Formula; Space group; System; lab value; Functional; Remark; Result
CsK₂I₃; P3̄m1; -; -; WC; -; electron effective mass m* 0.32 m_e
ordered CdS₀.₂₅Se₀.₇₅; Pm; (001) biaxial strain, ε∥ = +1.6%, ε⊥ = 0; -; evGW0@r²SCAN; -; theoretical E_gap 1.38 eV
Ag₃SbS₂Te₂; C2; -; -; PBEsol; -; E_form -0.03 eV per atom
Rb2TlSbO4; Imm2; on the lattice of Rb2TlPO4; -; HSE06; -; theoretical direct band gap 4.052 eV
GaAl2As3; I-4m2; +2% uniaxial strain along [001]; -; optPBE-vdW; -; V/N 24.0 Å3/atom
Sn₂PbSi; I4̄2d; +2% uniaxial strain parallel to [110]; -; PBEsol; -; lowest q = 0 optical phonon frequency ν_opt (minus sign if imaginary) 29.13 1/cm
zinc blende InN; -; -; InN (F-43m): highest zone-centre phonon 457 cm⁻¹ (film, Raman scattering); PET-MAD-S 1.6 (machine-learned potential); without LO-TO splitting; highest Γ-point phonon frequency 458 1/cm
PdPt₇Ge₂; Cm; -; -; HSE06; -; V/N 15.9 Å3/atom
V₃S₂; I4/mmm; -; -; PBEsol+DMFT; -; "largest lasting magnetic moment of any d shell in the paramagnetic regime 0.208 μB; max. d-shell μ_inst 1.852 μB; quasiparticle mass enhancement factor m*/mb 1.271"
La₄AuGa; P4/mmm; -; -; PBEsol; -; lowest q = 0 optical phonon frequency ν_opt (minus sign if imaginary) 30.93 1/cm
CdS; P4₂/mnm; -; CdS (phase not stated): band gap 2.4 eV (bulk crystal); DSH+SOC; -; theoretical E_gap 2.85 eV
Pt2NiAl3; R3m; +1% biaxial strain in the (11-20) plane; -; SevenNet-l3i5 (machine-learned potential); -; lowest q = 0 optical phonon frequency ν_opt (minus sign if imaginary) 13.78 1/cm
ordered MoS₀.₅SeTe₀.₅; P3m1; in the Sn₂SSe₂Te lattice; -; r²SCAN+rVV10+SOC; -; magnetization M 0.67 Bohr magnetons per atom
Pd₆Au₂CdAg₃; I4mm; -; -; AM05; -; theoretical E_gap 0.00 eV
Zr2VMn; R-3m; on the lattice of Zr2VW; -; HSEsol; -; magnetization M 0.95 Bohr magnetons per atom
Pb2CdSn2S5; R-3m; -1.5% biaxial strain in the (0001) plane; -; PBEsol; -; "strain-induced change in total energy 2.927 meV per atom; mean biaxial stress (tension positive) -1.312 GPa"